Simulation summary

GaCuTe2 (R-3m, no. 166)
functional: HSE
V/N: 22.5 Å^3/atom

Zn2BeS3 (Imm2, no. 44)
functional: PET-MAD-S 1.6 (machine-learned potential)
V/N: 17.7 Å^3/atom

SnCu2S3 (Imm2, no. 44)
functional: HSE
V/N: 20.4 Å^3/atom
lab value: SnCu2S3 (Cc): volume = 20.11 Å³/atom (diffraction)

Fe2SrSiP (I4mm, no. 107)
functional: MACE-MPA-0 (machine-learned potential)
V/N: 16.6 Å^3/atom

Al6P5As (C222, no. 21)
functional: PET-MAD-S 1.6 (machine-learned potential)
V/N: 20.9 Å^3/atom

CdAs2PbO6 (R3, no. 146)
functional: LDA
V/N: 14.9 Å^3/atom

NiPt (R-3m, no. 166)
functional: HSE
V/N: 13.6 Å^3/atom

MgTaIr2 (Pmmm)
functional: vdW-DF-C09
V/N: 15.4 Å^3/atom

In7Au4Sb (P-43m, no. 215)
functional: HSE
V/N: 24.2 Å^3/atom

MgLaCuP2 (Cm)
functional: LDA
V/N: 19.8 Å^3/atom

MnCaF6 (R-3, no. 148)
functional: r²SCAN
remark: doubtful: two programs disagree under PBEsol
V/N: 13.8 Å^3/atom

NaTlAu2Te2 (P-3m1)
functional: TM
V/N: 26.6 Å^3/atom

BiBa2KO5 (Immm, no. 71), under biaxial strain of -3% in the (010) plane
functional: MACE-MPA-0 (machine-learned potential)
V/N: 19.1 Å^3/atom

Ca4RbP2As (P4/mmm, no. 123)
functional: HSE
V/N: 34.7 Å^3/atom

Al2CoY (Cmcm, no. 63)
functional: HISS
V/N: 17.4 Å^3/atom

Zn3Pd2 (P-3m1, no. 164)
functional: GGA-PBEsol
V/N: 15.6 Å^3/atom